[HSE06@PBE] mercury monoxide (space group P3_221, #154), neutral V_O, under -0.75% of biaxial strain in the (0001) plane, 24-atom cell: calculated largest spacing between adjacent energy levels near the Fermi level = 2.512 eV, calculated E_LUMO − E_HOMO = 2.512 eV [lab value: undoped HgO (Pnma): band gap 2.2 eV (at an unstated temperature)]
[DFT-LDA] intermetallic Au2InGa2(0001) (space group P6_3/mmc, #194), 19.7 Å film (remark: doubtful: it includes the strain energy of another functional's geometry): surface energy γ = 0.9 J/m²
[PET-MAD-S 1.6 (machine-learned potential)] In3GaSe2S2 (space group P3m1, #156), neutral V_S (next to 3 In), 32-atom cell, from the pure elements (remark: doubtful: it includes the strain energy of another functional's geometry): formation enthalpy = 2.8 eV
[PBE+D3(BJ)] WMoSSe3 (space group P3m1, #156), neutral Se_W, under -2% of biaxial strain in the (0001) plane, 24-atom cell: average outward movement of the atoms coordinating the defect site = 0.070 Å, maximum change in position of a host atom = 0.154 Å
[PET-OMAD-S+D3(BJ) (machine-learned potential)] cadmium mercury zinc sulfide CdHgZnS3 (space group Imm2, #44), (010) surface, 7.9 Å film: surface energy γ = 0.6 J/m²
[PBE0@PBE] α-germanium(II) sulfide, 2D sheet, 2 layers: VBM depth below vacuum = 5.5 eV [lab value: GeS (orthorhombic layered, Pnma): ionisation energy 5.74 eV (XPS)]
[LDA (VWN)] cobalt nickel hydride Co3NiH4 (space group Pm-3m, #221): calculated VBM–CBM gap = 0.0 eV
[rev-vdW-DF2] Fe2AsCl (space group P4mm), sheet, 2 layers (remark: doubtful): E_vac − EF = 5.4 eV
[rev-vdW-DF2] anhydrous lithium hydroxide (space group P4/nmm, #129), 2D sheet, 1 layer: CBM depth below vacuum = 1.6 eV
[PET-OMAD-S (machine-learned potential)] hafnium titanium nitride HfTi2N3 (space group I4/mmm, #139), neutral Ti_Hf, 30-atom cell, from the pure elements: formation enthalpy = -0.1 eV
[r²SCAN+rVV10] rock-salt hafnium(III) nitride (space group Fm-3m, #225), neutral V_Hf, 54-atom cell (remark: doubtful): D(E) averaged from about 0.4 eV below to about 0.4 eV above EF = 0.236 states/eV per atom
[DFT-LDA] Nb2AsP(010) (space group Cm, #8), 8.5 Å film (remark: doubtful: it includes the strain energy of another functional's geometry): surface energy γ = 2.9 J/m²
[DFT-LDA] CoNiSi2As2(11-20) (space group R3m, #160), 6.1 Å film: D(E) averaged from about 0.2 eV below to about 0.2 eV above EF = 0.590 states/eV per atom
[DFT (PBE)] Na3AsSe4 (space group P-42_1c, #114): reciprocal of the direction-averaged inverse hole effective mass = 0.808 m₀, G_Hill = 7.27 GPa, aggregate Young's modulus Y (VRH) = 19.39 GPa, elastic tensor component C11 = 33.25 GPa, elastic tensor component C12 = 12.39 GPa
[HSE06@PBE] beta-gallium monoselenide, 2D sheet, 2 layers: calculated direct band gap = 2.300 eV [lab value: bulk GaSe (P63/mmc): smallest direct gap 1.97 eV (powder, diffuse reflectance)]
[r²SCAN+rVV10] gallium aluminum antimonide GaAlSb2 (space group P3m1, #156), (11-20) surface, 11.0 Å film: VBM depth below vacuum = 5.1 eV